C5H5NO3SZn (P21/c): theory against experiment

### Volume
| source | value | notes |
|---|---|---|
| r2SCAN+rVV10 | 10.47 Å³/atom | calculated |
| measured | 11.53 Å³/atom | 273 K, diffraction |